Calculated properties

Crystal & Symmetry & Case & Theory & Remark & Volume per atom [Å³ per atom] & expt. \\
\hline
tetragonal LuNbO4 (lutetium niobate) & I41/amd & - & GGA-PBEsol & - & 13.7 & - \\
orthorhombic MoGeSi & Fdd2 & - & MACE-MPA-0 (machine-learned potential) & - & 14.4 & - \\
monoclinic HfTi3Si4 & Pm & - & LDA & - & 14.8 & - \\
hexagonal Mn3Sn & P63/mmc & no spin & LAK & - & 13.6 & - \\
orthorhombic AlSb (aluminum antimonide) & Pmmn & +0.8% biaxial strain in the (100) plane & r²SCAN & doubtful & 23.7 & unstrained AlSb (F-43m): volume 28.86 Å³/atom (diffraction) \\
GaPO4 & I-4 & +2.4% uniaxial strain along [110] & MACE-MPA-0 (machine-learned potential) & - & 16.3 & unstrained GaPO4 (P3121): volume 12.60 Å³/atom (173 K, diffraction) \\
orthorhombic PbZrO3 (PZO) & Amm2 & - & PET-OMat-S (machine-learned potential) & - & 15.0 & volume 14.36 Å³/atom (diffraction) \\
monoclinic Cd2Hg2STe3 & Pm & -1.2% biaxial strain in the (100) plane & PET-OMAD-S+D3(BJ) (machine-learned potential) & - & 30.5 & - \\
rock-salt HfN & Fm-3m & - & vdW-DF-cx & - & 11.5 & volume 11.53 Å³/atom (diffraction) \\
In7GaAs6Sb2 & Pm & - & GGA-PBEsol & - & 29.0 & - \\
monoclinic TiReS2Se2 & Pm & +1% biaxial strain in the (001) plane & PBE+D3(BJ) & - & 19.1 & - \\
rhombohedral GeSi9 & R3m & +2% uniaxial strain along [1-100] & GGA-PBE & - & 21.0 & - \\
HfSi3O8 & P-4m2 & at 12 GPa & PET-OMat-S (machine-learned potential) & - & 9.6 & - \\
tetragonal CSi7 & I-42m & - & GGA-PBEsol & - & 17.1 & - \\
Cd5ZnS3Se3 & P3m1 & - & Stillinger-Weber (force field) & - & 25.4 & - \\
tetragonal germania & - & - & GGA-PBEsol & - & 9.7 & volume 9.21 Å³/atom (diffraction) \\
cubic MoRuSi & F-43m & - & MACE-MPA-0 (machine-learned potential) & - & 16.6 & - \\
orthorhombic FeP2S4 & Pnma & at 3 GPa & r²SCAN & doubtful & 16.7 & - \\
monoclinic Ta3WC4 & P2/m & - & LDA & - & 10.6 & - \\
Cu2ZnSnS4 & I-4 & +1.5% uniaxial strain along [100] & revPBE+D3(BJ) & - & 19.8 & unstrained Cu2ZnSnS4 (I-4): volume 20.02 Å³/atom (293 K, diffraction) \\
B2 YRh & Pm-3m & - & GGA-PBEsol & - & 19.3 & volume 19.77 Å³/atom (diffraction) \\
orthorhombic ZrWMo2S8 & Pmm2 & +1% uniaxial strain along [100] & PBE+D3(BJ) & - & 18.3 & - \\
ScBN2 & Pna21 & - & GGA-PBE & - & 9.3 & - \\
AgO & P42/mmc & -0.75% biaxial strain in the (001) plane & r²SCAN & - & 14.4 & unstrained AgO (C2/c): volume 13.33 Å³/atom (diffraction) \\
tetragonal GeBiInTe4 & I-4m2 & at 6 GPa & GGA-PBE & - & 29.2 & - \\
skippenite (Bi2Se2Te) & R-3m & - & rVV10 & - & 31.9 & volume 29.43 Å³/atom (diffraction) \\
tetragonal Ba3Pb2O7 & I4/mmm & - & r²SCAN & - & 17.1 & - \\
ThMn12-type Be12Ti & - & - & PW91 & - & 8.6 & - \\
cubic BaSrNb2O6 & Fm-3m & +1.5% biaxial strain in the (001) plane & r²SCAN & - & 13.8 & - \\
monoclinic Pb2SSe & C2/m & - & PET-OMat-S (machine-learned potential) & - & 28.5 & - \\
monoclinic InGa4AlP6 & Cm & +0.5% biaxial strain in the (100) plane & GFN1-xTB (tight binding) & - & 22.9 & - \\
GeBiSb3Se7 & P3m1 & - & rVV10 & - & 27.8 & - \\